Computed values

We ran HSE06 hybrid DFT on tetragonal AgIrCa$_{2}$N (P4/mmm) and found that its mean density of states in a window of roughly ±0.4 eV centred on E$_{F}$ is 0.341 states/eV per atom and its max. Γ phonon freq. (computed cell) is 879.6 cm-1.
When tetragonal Zn$_{2}$MgSbS$_{4}$ (I$\bar{4}$2m) is calculated with vdW-DF3-opt1, the formation energy is -0.6 eV per atom.
We ran r2SCAN meta-GGA on monoclinic Cd$_{2}$Ge$_{2}$AsP$_{3}$ (C2) (+1% uniaxial strain along [100]) and found that its elastic strain energy is 0.565 meV/atom and its tension-positive uniaxial stress is 0.788 GPa.
We ran r2SCAN meta-GGA on monoclinic In$_{2}$BNSb$_{2}$ (Cm) (remark: without LO-TO splitting) and found that its highest Γ-point phonon frequency is 962 cm-1.
When rhombohedral Al$_{5}$As$_{4}$Sb (R3m) is calculated with DFT (PBEsol), the formation energy is -0.3 eV per atom.
We ran HSE06 hybrid DFT on SrCuPb (I41md) and found that its theoretical energy band gap is 0.0 eV.
We ran HSE06 hybrid DFT on tetragonal MoTiGe (P4/nmm) and found that its theoretical energy band gap is 0.0 eV.
We ran MS1 on rhombohedral Al$_{3}$PdTi$_{2}$ (R$\bar{3}$m) and found that its theoretical energy band gap is 0.0 eV.
We ran PBEsol+DMFT on rhombohedral RhAgSe$_{2}$ (R3m) and found that its largest persistent d-electron local moment in the paramagnet is 0.000 Bohr magnetons and its largest instantaneous d-electron local moment is 1.169 Bohr magnetons.
When rocksalt tantalum monocarbide (+3% uniaxial strain along [110]) is calculated with DFT (PBEsol), the average volume per atom is 11 A^3/atom. Measurements on unstrained TaC (Fm-3m) find a volume of 11.04 Å³/atom (diffraction).
When tetragonal AuScLa$_{2}$ (P4mm) is calculated with DFT (PBEsol), the mass density is 8.164 g/cm³, the mean distance to the closest neighbouring atom is 3.101 Å, the unit cell dimension a is 3.554 Å, the c-axis lattice parameter is 8.367 Å and the ⟨d$_{NN}$⟩ (Au site, 4-fold coordination) is 2.834 Å.
When tetragonal Al$_{2}$ZnTa (I$\bar{4}$m2) is calculated with r2SCAN meta-GGA, the frequency of the lowest Γ-point optical mode (negative values denote imaginary frequencies) is 135.0 cm-1.
When cubic AuBa$_{4}$ (Pm$\bar{3}$m) is calculated with SevenNet-0 (machine-learned potential), the formation energy is -0.3 eV per atom.
When Ti4TaRu3Al2 (P4mm) is calculated with HISS, the theoretical energy band gap is 0.0 eV.
When tetragonal Sn$_{2}$AuCu$_{2}$Ag (I4mm) is calculated with r2SCAN meta-GGA, the mean density of states in a window of roughly ±0.2 eV centred on E$_{F}$ is 0.295 states/eV per atom.
We ran HSE06+D3 on CuAu-ordered CuAlSe2 (P-4m2) (-0.8% uniaxial strain along [110]) and found that its average lateral strain is 0.323 %.
When Zr2GeAsTe2 (P-4m2) is calculated with r2SCAN+rVV10+SOC, the average volume per atom is 22 A^3/atom.
We ran r2SCAN meta-GGA on stannite-type ZnCu$_{2}$SiTe$_{4}$ (+1.5% uniaxial strain along [110]) and found that its average lateral strain is -0.420 %.
We ran DFT (PBEsol) on cubic Nb$_{3}$ZrC$_{4}$ (Pm$\bar{3}$m) and found that its mass density is 7.616 g/cm³, its mean distance to the closest neighbouring atom is 2.250 Å, its unit cell dimension a is 4.500 Å and its ⟨d$_{NN}$⟩ (Nb site, 6-fold coordination) is 2.250 Å.
We ran r2SCAN meta-GGA on orthorhombic GaAl$_{3}$P$_{4}$ (Amm2) and found that its mean separation ⟨d⟩ between gallium and its 4 closest neighbors is 2.373 Å.
We ran RPA@r2SCAN on trigonal Nb$_{2}$Zr$_{2}$CN (P3m1) and found that its formation energy is -0.8 eV per atom.
We ran DFT (PBEsol) on monoclinic PbTl$_{2}$ICl$_{3}$ (Cm) (remark: doubtful: the cell and its end members may not have kept one structure) and found that its enthalpy of mixing ΔH$_{mix}$ from the C2/m end members Tl$_{2}$PbI$_{4}$ and Tl$_{2}$PbCl$_{4}$ is 3.569 meV/atom.
When cubic NbO (niobium monoxide) (Pm$\bar{3}$m) is calculated with WC, the average volume per atom is 12 A^3/atom. Experiment gives it a volume of 12.44 Å³/atom (diffraction).
When hexagonal AlNi$_{2}$Mg (P6$_{3}$/mmc) is calculated with MACE-MPA-0 (machine-learned potential), the formation energy is -0.4 eV per atom.
When CuNiSn (P42/mmc) is calculated with AM05, the mean density of states in a window of roughly ±0.2 eV centred on E$_{F}$ is 0.430 states/eV per atom.
When orthorhombic Sn$_{2}$Pb$_{2}$S$_{3}$Te (Pmmm) is calculated with mBEEF, the formation energy is -0.4 eV per atom.
When trigonal Sn$_{3}$TeS$_{3}$Se$_{2}$ (P3m1) is calculated with r2SCAN+rVV10+SOC, the mean density of states in a window of roughly ±0.2 eV centred on E$_{F}$ is 0.133 states/eV per atom.
We ran MACE-MPA-0 (machine-learned potential) on BaYTe2 (R-3m) (remark: without LO-TO splitting) and found that its highest Γ-point phonon frequency is 129 cm-1.
We ran B3LYP on orthorhombic SnCa$_{2}$Se$_{2}$S (Imm2) (remark: doubtful: it includes the strain energy of another functional's geometry) and found that its enthalpy of mixing ΔH$_{mix}$ from the Immm end members Ca$_{2}$SnS$_{3}$ and Ca$_{2}$SnSe$_{3}$ is 7.818 meV/atom.
We ran SCAN+rVV10 on AlAu (P-3m1) (4 + 4 superlattice) (remark: doubtful) and found that its mean density of states in a window of roughly ±0.4 eV centred on E$_{F}$ is 0.300 states/eV per atom.
We ran DFT (PBEsol) on cubic AlTi$_{7}$N$_{2}$ (Fm$\bar{3}$m) and found that its Poisson's ratio from the Hill-averaged bulk and shear moduli is 0.295, its longitudinal wave speed c$_{L}$ in a polycrystal is 7.797 km/s, its transverse sound velocity v$_{t}$ of the polycrystalline aggregate is 4.205 km/s and its θ$_{D}$^el is 581.8 K.
When InGa3N4 (P-4m2) (+1.5% uniaxial strain along [100]) is calculated with PET-OMat-S+D3(BJ) (machine-learned potential), the elastic strain energy is 2.052 meV/atom and the tension-positive uniaxial stress is 3.438 GPa.